Simulation summary

DFT (PBEsol) gives BaZrO3 (space group I4/mcm) (remark: without LO-TO splitting) a highest phonon wavenumber at q = 0 (without LO–TO splitting) of 788 cm-1. As measured, BaZrO3 (cubic perovskite, Pm-3m) has a highest zone-centre phonon of 516 cm⁻¹ (single crystal, infrared reflectivity with Kramers-Kronig analysis). PET-OMAD-S (machine-learned potential) gives orthorhombic RuN2 (space group Pnnm, No. 58) (at 6 GPa) (remark: without LO-TO splitting) a highest phonon wavenumber at q = 0 (without LO–TO splitting) of 1008 cm-1. HSE06 hybrid DFT predicts that Cd3Zn2Se2Te3 (space group Imm2) (+2% biaxial strain in the (010) plane) (remark: without LO-TO splitting) has a highest phonon wavenumber at q = 0 (without LO–TO splitting) of 194 cm-1. r2SCAN+D3(BJ) gives monoclinic AgAuS2 (space group C2/m, No. 12) (uniaxially strained by +1% along [100]) (remark: without LO-TO splitting) a highest phonon wavenumber at q = 0 (without LO–TO splitting) of 328 cm-1. SevenNet-l3i5 (machine-learned potential) gives hexagonal LaRhAs (space group P6_3/mmc, No. 194) (remark: without LO-TO splitting) a highest phonon wavenumber at q = 0 (without LO–TO splitting) of 190 cm-1. optPBE-vdW gives tetragonal Hf2TaNi (space group P4/mmm, No. 123) (remark: without LO-TO splitting) a highest phonon wavenumber at q = 0 (without LO–TO splitting) of 169 cm-1. PET-OMat-S (machine-learned potential) gives hexagonal HfBC (space group P6_3/mmc, No. 194) (remark: without LO-TO splitting) a highest phonon wavenumber at q = 0 (without LO–TO splitting) of 874 cm-1. DFT (PBEsol) gives monoclinic CsKWO2F4 (space group Cm, No. 8) (under biaxial strain of +3% in the (001) plane, other dimensions fixed) (remark: without LO-TO splitting) a highest phonon wavenumber at q = 0 (without LO–TO splitting) of 863 cm-1. SevenNet-l3i5 (machine-learned potential) gives orthorhombic VCrPt4 (space group Pmmm, No. 47) (remark: without LO-TO splitting) a highest phonon wavenumber at q = 0 (without LO–TO splitting) of 234 cm-1. DFT (PBEsol) gives trigonal Sr3S2Te (space group P-3m1, No. 164) (remark: without LO-TO splitting) a highest phonon wavenumber at q = 0 (without LO–TO splitting) of 243 cm-1. MACE-MPA-0 (machine-learned potential) gives tetragonal LuScTe (space group P4/nmm, No. 129) (remark: without LO-TO splitting) a highest phonon wavenumber at q = 0 (without LO–TO splitting) of 230 cm-1. DFT-LDA gives cubic YAgCuIn (space group F-43m, No. 216) (remark: without LO-TO splitting) a highest phonon wavenumber at q = 0 (without LO–TO splitting) of 182 cm-1. PET-OMAD-S (machine-learned potential) gives cubic HfIr2In (space group Fm-3m, No. 225) (remark: without LO-TO splitting) a highest phonon wavenumber at q = 0 (without LO–TO splitting) of 172 cm-1. PET-MAD-S 1.6 (machine-learned potential) predicts that InGa5ScP7 (space group R3m) (remark: without LO-TO splitting) has a highest phonon wavenumber at q = 0 (without LO–TO splitting) of 396 cm-1. DFT (PBEsol) predicts that rhombohedral LaAuCu2 (space group R3m, No. 160) (remark: without LO-TO splitting) has a highest phonon wavenumber at q = 0 (without LO–TO splitting) of 205 cm-1. DFT (PBEsol) gives zinc-blende ZnS (remark: without LO-TO splitting) a highest phonon wavenumber at q = 0 (without LO–TO splitting) of 280 cm-1. Experimentally, it has a highest zone-centre phonon of 277.5 cm⁻¹ (16 K, Raman scattering).